calcium ferrate(VI) (No. 88) was studied in AM05, where its calculated smallest direct gap equals 0.709 eV. AsCoO4 (No. 12) was studied in GW (G0W0@r²SCAN), where its calculated smallest direct gap equals 3.199 eV. Within mBEEF, Na2SrO2 (P-3m1) is found to have a calculated smallest direct gap of 3.602 eV. Within HSE, CuLa2LiO2Se2 (No. 115) is found to have a calculated smallest direct gap of 3.068 eV and a harmonic average of the effective mass of holes over crystal directions of 0.611 m_e. hexagonal molybdenum ditelluride was studied in HSE03, where its calculated smallest direct gap equals 1.270 eV. When it is measured, the smallest direct gap is 1.03 eV (room-temperature photoluminescence). Within AM05, ordered Mg0.75Hg0.25S (No. 65) (+1.8% shear strain between [100] and [010]) is found to have a calculated smallest direct gap of 0.445 eV. Within DD-r²SCANH, Se5Tl2 (No. 87) is found to have a calculated smallest direct gap of 1.495 eV. Mg2Ge4S3Se3 (Cm) was studied in rev-vdW-DF2, where its calculated smallest direct gap equals 0.739 eV.